First-principles data

## Sr$_{5}$Ga$_{2}$N$_{4}$ (space group Cmce)
r²SCAN results
rms displacement along one axis at 298 K (Sr): 0.096 Å
rms displacement along one axis at 298 K (Ga): 0.101 Å
rms displacement along one axis at 298 K (N): 0.093 Å

## CuCrS$_{2}$ (space group R3m)
r²SCAN results
highest phonon frequency: 413 cm-1
mean phonon frequency: 222 cm-1
Debye temperature of the mean phonon frequency: 425 K
widest phonon gap: 37 cm-1
zero point energy: 41.2 meV/atom
isochoric specific heat at 298 K: 0.498 J/(g K)
measured: Debye temperature 261 K (polycrystal, from elastic constants, from pulse-echo speeds of sound at room temperature)

## AlSiTe (space group R$\bar{3}$m), at 600 K
r²SCAN+rVV10 results
median free path (heat carriers): 44 nm
median speed (heat carriers): 2.5 km/s
median lifetime (heat carriers): 24 ps

## MgInVO4 (space group P4122)
r²SCAN+U results
rms displacement at 298 K (Mg, c): 0.075 Å
rms displacement at 298 K (Mg, perpendicular to c): 0.071 Å
rms displacement at 298 K (In, c): 0.068 Å
rms displacement at 298 K (In, perpendicular to c): 0.066 Å
rms displacement at 298 K (V, c): 0.061 Å
rms displacement at 298 K (V, perpendicular to c): 0.062 Å